Simulation summary

At the PET-MAD-S 1.6 (machine-learned potential) level, NaZnP [P63mc, hexagonal] shows a heat of formation of -0.5 eV per atom. At the PET-OMat-S (machine-learned potential) level, RuPt3Ni4Si8 [Pm, monoclinic] shows a Hill shear modulus of 59.46 GPa, a VRH-averaged elastic modulus E of 159.8 GPa, a Poisson's ratio (Hill) of 0.344, a longitudinal wave velocity of the polycrystalline aggregate of 5.360 km/s, a polycrystalline transverse sound velocity of 2.613 km/s and a Debye temperature Θ_D from the average sound velocity of 365.7 K. At the r2SCAN level, ScCdInO4 [R3m] shows a CBM effective mass of 0.28 m_0. At the PET-OMat-S (machine-learned potential) level, In2Ga5As2Sb5 [Cm, monoclinic] (biaxial ε_∥ = -1%, (100) plane) shows a mean atomic volume of 29 Å3/atom. According to rigid-ion Morse (force field), SrTiO3 [R3m, rhombohedral] (remark: doubtful: the cell is unstable against strain in DFT) has a bulk modulus B_0 of 169 GPa. When SrTiO3 (Pm-3m) is measured, the bulk modulus is 176 GPa. According to PBEsol, fluorite-type SrF2 (biaxial ε_∥ = +1%, (110) plane) has a ρ_calc of 4.321 g/cm^3, a nearest-neighbor distance averaged over all atoms of 2.493 Å, a shortest F–neighbor distance in the first coordination shell of 2.493 Å, a largest F–ligand distance in the first coordination shell of 2.513 Å and an ε_⊥ (normal to the (110) plane) of -0.844 %. As measured, unstrained SrF2 (CaF2 type, Fm-3m) has a density of 4.18 g/cm³. According to HSE06, ScInAlN3 [P3m1, trigonal] (-4.5% [1-100] uniaxial strain, lateral dimensions fixed) has a calculated bandgap of 2.7 eV. At the PBE level, MoO2Se [P4/mmm, tetragonal] (P = 15 GPa) shows a mean atomic volume of 17 Å3/atom. At the GFN1-xTB (tight binding) level, In6N5P [Cm, monoclinic] shows a Hill shear modulus of 23.80 GPa and a VRH-averaged elastic modulus E of 64.28 GPa. At the PBE level, Au5Ag6In3 [P3m1] (-2.25% biaxial strain in the (0001) plane) shows a calculated bandgap of 0.0 eV. At the WC level, HfMoCo2Si2 [Pmc21, orthorhombic] shows a near-Fermi-level density of states (DOS, window half-width ≈ 0.4 eV) of 0.588 states/eV per atom. According to GW (G0W0@PBE), InGaN2 [P3m1, trigonal] has a calculated bandgap of 0.5 eV. In the lab, In0.5Ga0.5N (alloy, wurtzite, P63mc) shows a band gap of 1.75 eV (film, 295 K, optical absorption). According to PET-OMat-S (machine-learned potential), RhCuAl4 [P4/mmm, tetragonal] has a lowest q = 0 optical phonon frequency ν_opt (minus sign if imaginary) of 92.86 1/cm. At the PBEsol level, NbCo2Al [P4/mmm, tetragonal] shows a second-order elastic constant C44 of 101.0 GPa and a largest atomic spin magnetic moment of 0.737 Bohr magnetons. Measurements on NbCo2Al (Fm-3m) find an ordered moment of 0.67 μB (for Co). According to LDA (VWN), AgIn [C2/m] (+3% biaxial strain in the (001) plane) has a near-Fermi-level density of states (DOS, window half-width ≈ 0.2 eV) of 0.338 states/eV per atom and a Fermi velocity averaged over the Fermi surface of 11.74 10⁵ m/s. At the PBE level, Zr3Mn3Sn2 [P-6m2] shows a mean atomic volume of 19 Å3/atom. At the PET-OMAD-S (machine-learned potential) level, Ta2NbMoP4 [P3m1, trigonal] (biaxial ε_∥ = +1.5%, (0001) plane) shows a mean atomic volume of 15 Å3/atom. According to revPBE, WVSiN [Pmm2, orthorhombic] (remark: doubtful) has a mean atomic volume of 12 Å3/atom. At the PBE+U level, CaFe2Ta2O9 [Cmc21, orthorhombic] shows a total magnetic moment per atom of 0.0 μB/atom. At the PBE level, cubic K2ReBr6 (biaxially strained by +2% in the (111) plane, cell otherwise fixed) (remark: not the ground state) shows a nearest-neighbor distance averaged over all atoms of 2.808 Å, a shortest K–neighbor distance in the first coordination shell of 3.762 Å and a largest K–ligand distance in the first coordination shell of 3.844 Å. At the PET-MAD-S 1.6 (machine-learned potential) level, HgZnSe2 [P63mc, hexagonal] (remark: without LO-TO splitting) shows a maximum zone-center phonon frequency (no LO-TO splitting) of 227 1/cm. According to PBE, orthorhombic tridymite (SiO2) [C2221, orthorhombic] (uniaxially strained by -2% along [001]) has a largest Si–ligand distance in the first coordination shell of 1.625 Å. According to r2SCAN, Hf2NbO6 [P-3m1, trigonal] (biaxial ε_∥ = +1.5%, (0001) plane) has an ε_⊥ (normal to the (0001) plane) of -1.924 %. According to PBE, Sc3InN4 [P4/mmm, tetragonal] (uniaxially strained by -1% along [100]) has a calculated minimum direct band gap of 0.261 eV. According to PBE, In4Ga3As7 [R3m] has a ρ_calc of 5.215 g/cm^3, a nearest-neighbor distance averaged over all atoms of 2.564 Å, a unit cell dimension a of 4.247 Å, a cell length c of 72.96 Å and a mean As-site bond distance (CN = 4) of 2.604 Å. At the r2SCAN level, NbTi3Si2Ge2 [Pmmm, orthorhombic] (uniaxially strained by +2% along [001]) shows a unit cell dimension a of 3.598 Å, a unit cell dimension b of 4.551 Å, a cell length c of 7.631 Å, a ρ_calc of 5.820 g/cm^3, a nearest-neighbor distance averaged over all atoms of 2.615 Å and a shortest Ti–neighbor distance in the first coordination shell of 2.600 Å. At the PBE+D3(BJ) level, W2SSe3 [P3m1] shows a ρ_calc of 9.056 g/cm^3, a nearest-neighbor distance averaged over all atoms of 2.493 Å, a unit cell dimension a of 3.252 Å, a cell length c of 12.74 Å and a mean W-site bond distance (CN = 6) of 2.503 Å. At the PBE level, BaMgTe2O7 [Ama2, orthorhombic] (uniaxially strained by -1.5% along [100]) shows an E(ε) − E(0) of 1.947 meV/atom and an applied uniaxial stress (σ > 0 for tension) of -2.734 GPa. At the PET-OMat-S (machine-learned potential) level, CoB [Pnma, orthorhombic] (uniaxially strained by -2.4% along [010]) shows an E(ε) − E(0) of 4.995 meV/atom and an applied uniaxial stress (σ > 0 for tension) of -8.239 GPa. According to PBE+U, K6MnO4 [P63mc, hexagonal] (FM) has a total magnetic moment per atom of 0.5 μB/atom. At the LDA level, CsAlO2 [Fd-3m] shows a Hill shear modulus of 48.29 GPa, a VRH-averaged elastic modulus E of 125.7 GPa, a second-order elastic constant C11 of 133.1 GPa, a second-order elastic constant C12 of 92.05 GPa and a second-order elastic constant C44 of 84.61 GPa. At the PBEsol level, wurtzite GaSb (biaxial ε_∥ = -2%, (10-10) plane) shows an E(ε) − E(0) of 8.214 meV/atom and a half-trace of the in-plane stress tensor (compression negative) of -2.309 GPa.